Simulation summary

formula & symmetry & system & method & remark & highest zone-center phonon [cm⁻¹] & lab value \\
\hline
CaGeF6 & Fm-3m & - & SevenNet-l3i5+D3(BJ) (machine-learned potential) & without LO-TO splitting & 645 & - \\
Mo9 Nb1 W2 & Immm, no. 71 & +0.75% biaxial strain in the (010) plane & DFT-PBEsol & without LO-TO splitting & 271 & - \\
Mg1 O1 & P63mc, no. 186 & - & PET-OMat-S (machine-learned potential) & without LO-TO splitting & 652 & Mg1 O1 (rocksalt, Fm-3m): highest zone-centre phonon 401 cm⁻¹ (powder, IR absorption) \\
B1 N1 & Fmm2, no. 42 & +1.5% shear strain between [100] and [010] & rVV10 & without LO-TO splitting & 1323 & unstrained B1 N1 (hexagonal, AA' stacking, P63/mmc): highest zone-centre phonon 1366 cm⁻¹ (Raman spectroscopy) \\
As6 Ga4 In3 N1 & Cm, no. 8 & - & DFT-PBEsol & without LO-TO splitting & 532 & - \\
Al1 Cu2 Pt1 & F-43m, no. 216 & - & DFT-PBEsol & without LO-TO splitting & 288 & - \\
V2PdSi2 & Immm & on the lattice of Ti2PdSi2 & DFT-r2SCAN & without LO-TO splitting & 476 & - \\
PCl3 & P63 & at 1 GPa & rVV10 & without LO-TO splitting & 466 & - \\